Computed values

According to HSE06@PBE, a tetragonal Ca3BN3(110) slab (P4/mmm, No. 123) (10.1 Å thin film) has a calculated direct gap Eg,dir of 1.786 eV.
At the PBEsol level, N_{i}^0 in tetragonal PdGa5 (I4/mcm, No. 140) (Pd-rich limit, 24-atom supercell) shows a defect formation energy of 0.62 eV.
According to rev-vdW-DF2, a two-dimensional structure of triclinic Hf4TiSnS12 (P-1, No. 2) (2L) has a CBM depth below vacuum of 6.08 eV.
At the r2SCANh level, a zinc-blende SiGe(110) slab (H-terminated 5.9 Å slab) shows an ionisation energy of 5.16 eV.
According to PBEsol, P_{Ta}^0 (site 1 of 3) in monoclinic TaNbP2 (Cm, No. 8) (simulation box of 36 atoms) has a D(E) averaged from about 0.4 eV below to about 0.4 eV above EF of 0.332 states/eV per atom.
According to PBEsol, a (110)-oriented surface of cubic iron (Fe) (Fm-3m, No. 225) (4.8 Å thin film) (remark: doubtful) has an average nearest-neighbour interatomic distance of 2.302 Å, a vertical distance between the film's topmost and bottommost nuclei of 3.300 Å and a shortest nearest-neighbor distance of 2.302 Å.
According to PBEsol, a monoclinic RuIr6(100) slab (C2/m, No. 12) (12.7 Å thin film) has an average nearest-neighbour interatomic distance of 2.634 Å, a vertical distance between the film's topmost and bottommost nuclei of 11.74 Å and a shortest nearest-neighbor distance of 2.554 Å.
According to PBEsol, tetragonal VTaC2 (I4_1/amd, No. 141) has a cell parameter a of 4.315 Å and a c-axis length of 8.564 Å.
At the PBE level, trigonal Al3InGa4O12 (P-3m1, No. 164) shows an electron effective mass m* of 0.30 mₑ.
According to LDA, a C14 Laves phase BaMg2(10-10) slab (11.2 Å thin film) has a D(E) averaged from about 0.2 eV below to about 0.2 eV above EF of 0.948 states/eV per atom.
When AuGa (Pnma) is measured, a = 6.267, b = 3.421, c = 6.397 Å (diffraction, on the paper's own axes). At the PBEsol level, orthorhombic AuGa (Pnma, No. 62) shows a cell parameter a of 6.077 Å, a b of 3.642 Å, a c-axis length of 6.341 Å, a ρ of 12.62 g/cm3, an average nearest-neighbour interatomic distance of 2.613 Å and a shortest nearest-neighbor distance of 2.613 Å.
When CdAl2S4 (I-4) is measured, the optical gap is 3.94 eV (assuming a direct transition, at 85 K, from optical transmittance and reflectance, on a single crystal). At the LDA level, spinel CdAl2S4 (Fd-3m) shows a calculated max. energy gap near EF of 2.406 eV and a calculated HOMO-LUMO gap of 2.406 eV.
At the PBE level, the (110) surface of γ-TiAl (P4/mmm) (10.0 Å film) shows a work function φ of 4.04 eV.
At the PBEsol level, monoclinic Ti3CN2 (C2/m, No. 12) shows a cell parameter a of 5.179 Å, a b of 8.992 Å and a c-axis length of 2.993 Å.
At the PBE level, Va_{Nb}^0 in orthorhombic TiNbGe4 (Amm2, No. 38) (30-atom cell, chemical potentials of the pure elements) shows a defect formation energy of 0.67 eV.
At the r2SCAN level, a rhombohedral In2CN(11-20) slab (R-3m, No. 166) (10.0 Å thin film) shows a calculated band gap Eg of 0.00 eV.
When ZnSe (F-43m) is measured, the ionisation energy is 6.7 eV (approximate). According to PBEsol, a wurtzite zinc selenide(10-10) slab (6.9 Å thin film) has an ionisation energy of 5.68 eV.
At the optB88-vdW level, orthorhombic Ti2ZrTaGe4Si4 (C222, No. 21) shows a D(E) averaged from about 0.4 eV below to about 0.4 eV above EF of 0.321 states/eV per atom and a TiTaGe2Si2–TiZrGe2Si2 mixing energy (F222 endmembers as reference) of -4.237 meV atom⁻¹.
At the PBE level, the (010) surface of AuLiTe4 (P2/c) (8.8 Å film) shows an ionisation energy of 4.24 eV.
According to revTPSS, Va_{Sb}^0 (site 2 of 2) in a sheet of GeSb2STe3 (28-atom cell, chemical potentials of the pure elements) (remark: doubtful: it includes the strain energy of another functional's geometry) has a defect formation energy of 1.67 eV.
At the MACE-MPA-0 (machine-learned potential) level, Va_{Zn}^0 (site 1 of 2) in trigonal MgZn5O6 (P31m, No. 157) (36-atom cell, chemical potentials of the pure elements) shows a defect formation energy of 4.17 eV.
According to PBE, a (001)-oriented surface of tetragonal zirconium germanate (ZrGeO4) (I4_1/a, No. 88) (10.5 Å thin film) (remark: doubtful: it includes the strain energy of another functional's geometry) has a surface energy σ of 0.80 J/m^2.
According to PBEsol, orthorhombic Zn3STe2 (C222, No. 21) has a ρ of 5.394 g/cm3, an average nearest-neighbour interatomic distance of 2.452 Å, a cell parameter a of 5.844 Å, a b of 17.47 Å, a c-axis length of 5.831 Å and a mean S–neighbor distance (4 nearest neighbors) of 2.376 Å.
According to optB88-vdW, a (001)-oriented surface of gold (Au) (6.1 Å thin film) has a D(E) averaged from about 0.2 eV below to about 0.2 eV above EF of 0.306 states/eV per atom.
According to PBE, the (11-20) surface of Be3ZnS2Te2 (R3m) (5.8 Å film) has a calculated direct gap Eg,dir of 1.567 eV.
At the PBE+D3(BJ) level, Fe_{Mo} (site 2 of 4) in trigonal Mo4S3Se2Te3 (P3m1, No. 156) (on 1 of 12 sublattice sites) (remark: doubtful: the moment doesn't fit the electron count, so bands are partly filled on this k-mesh) shows a cell spin magnetic moment of 1.638 μB and a maximum site-projected spin moment of 1.264 μB.
According to MACE-MPA-0 (machine-learned potential), Ti substituting for Zr in ZrNi4Zn (F-43m) (1 in 4) has an energy of substitution of 0.66 eV.
At the PBEsol level, O_{N} in orthorhombic TaNbCN (Pmm2, No. 25) (25% O doping) shows a D(E) averaged from about 0.4 eV below to about 0.4 eV above EF of 0.444 states/eV per atom.
At the PBEsol level, an orthorhombic TiRuO4(010) slab (Cmmm, No. 65) (9.9 Å thin film) shows a surface energy σ of 0.75 J/m^2.
According to PBE, a (111) film of CeSn3 (about 8 Å thick, with Y for the outermost Ce) has a net magnetic moment μ of 0.09 μ_B/atom.
At the r2SCAN level, Bi_{Si} in β-silicon carbide (on 1 of 27 sublattice sites) (remark: doubtful) shows a cell spin magnetic moment of 0.298 μB and a maximum site-projected spin moment of 0.004 μB.
At the PBEsol level, Va_{Sb}^0 in schafarzikite-type NiSb2O4 (simulation box of 28 atoms) (remark: not the ground state) shows a cell spin magnetic moment of 5 μB and a maximum site-projected spin moment of 0.994 μB.